Task: estimate the HSE06 result for a (10-10)-oriented surface of rhombohedral RhPdO2 in No. 166 (4.4 Å film) (remark: doubtful: it includes the strain energy of another functional's geometry).
Answer: specific surface energy 1.71 J/m2

Q: What does r2SCAN give for orthorhombic TiMnPdCd in No. 47 (remark: doubtful)?
A: The magnetic moment per atom is 0.45 Bohr magnetons per atom.

Task: estimate the PBEsol result for orthorhombic Sc2Ag3Ga2 in No. 65.
Answer: bulk elastic modulus 94 GPa

Task: estimate the rev-vdW-DF2 result for tetragonal Bi2O2ClBr in No. 99.
Answer: electron effective mass m* 0.40 m_0

Experiment gives bulk BaCrO4 (Pnma) a band gap of 2.63 eV (powder, UV-visible diffuse reflectance).
Task: estimate the HSE06 result for a (100)-oriented surface of orthorhombic barium chromate(VI) in No. 62 (13.5 Å film).
Answer: calculated bandgap 4.11 eV

Task: estimate the HSE06 result for CsGaBr4 in Pnma.
Answer: calculated Eg^dir 4.775 eV

Q: What does PBEsol give for a (100)-cut slab of Ta4Mo (about 11 Å thick ({210} on the underlying cubic axes), with Zr for the outermost Ta)?
A: The WF is 3.62 eV.

Q: What does HSE06 give for a (010)-oriented surface of monoclinic FrAsH in No. 12 (5.7 Å film)?
A: The E_vac − E_CBM is 0.91 eV.

Q: What does r2SCAN give for the (11-20) surface of Zr2N2Te in P63/mmc (7.3 Å film)?
A: The mean nearest-neighbour distance is 2.265 Å, the extent of the slab's atomic coordinates along the surface normal is 7.424 Å and the minimum interatomic distance is 2.064 Å.

Q: What does PBEsol+DMFT give for hexagonal Sr2CoCuP2 in No. 187?
A: The calculated bandgap is 0.00 eV.

Q: What does PBEsol give for a (11-20)-oriented surface of trigonal LiCeCu2P2 in No. 164 (4.0 Å film)?
A: The WF is 3.23 eV.

Task: estimate the optPBE-vdW result for monoclinic Mn3Co2Pt2Ni5 in No. 6.
Answer: mean density of states in a window of roughly ±0.4 eV centred on EF 1.287 states/eV per atom, DOS spin polarization near EF -8.30 % and highest spin moment of any atom 3.265 Bohr magnetons

Q: What does PBEsol give for a (10-10)-oriented surface of hexagonal URuGa in No. 189 (11.6 Å film)?
A: The mean density of states in a window of roughly ±0.2 eV centred on EF is 1.834 states/eV per atom, the DOS spin polarization near EF is 51.10 % and the highest spin moment of any atom is 1.363 Bohr magnetons.

Task: estimate the r2SCAN result for a Sn_Cr center (site 1 of 2) in rhombohedral MnCr2TiSe6 in No. 146 (1 in 6).
Answer: unit-cell edge length a 6.486 Å, c 17.60 Å, mean distance between the dopant and its 6 nearest neighbours 2.745 Å and volumetric strain based on volume per atom 3.411 %

Task: estimate the r²SCAN+rVV10 result for the (110) surface of ZrCd in P4/nmm (6.5 Å film).
Answer: WF 3.79 eV

In the lab, NiMoO4 (C2/m) shows an ordered moment of 1.45 μB (for Ni, 1.5 K, neutron powder diffraction).
Q: What does PBEsol+U give for wolframite-type nickel(II) molybdate in No. 13 (remark: not the ground state)?
A: The highest spin moment of any atom is 1.675 Bohr magnetons.